We ran DFT (PBEsol) on Nowotny–Juza LiNZn (+0.5% uniaxial strain along [111]) and found that its mean atomic volume is 9.6 A^3/atom. Experiment gives unstrained LiNZn (F-43m) a volume of 9.67 Å³/atom (diffraction).

When tetragonal Pt5TeY in P4/mmm is calculated with DFT (LDA), the mean atomic volume is 17.8 A^3/atom.

When rhombohedral Cu2InO4Y in R-3m (1 + 1 superlattice) is calculated with DFT (r2SCAN), the mean atomic volume is 14.6 A^3/atom.

We ran DFT (PBEsol) on tetragonal Au2Cu2Sn in I4mm and found that its mean atomic volume is 16.1 A^3/atom.

When Mg3La2Ag in Pmm2 is calculated with DFT (PBEsol), the mean atomic volume is 25.8 A^3/atom.

We ran PET-OMAD-S (machine-learned potential) on Ga4B3As7 in R3m and found that its mean atomic volume is 18.6 A^3/atom.

When hexagonal O2Pt in P63mc (-2% biaxial strain in the (0001) plane) is calculated with PET-OMat-S+D3(BJ) (machine-learned potential), the mean atomic volume is 11.8 A^3/atom.

When tetragonal InScTe in P4/nmm is calculated with DFT (PBEsol), the mean atomic volume is 28.5 A^3/atom.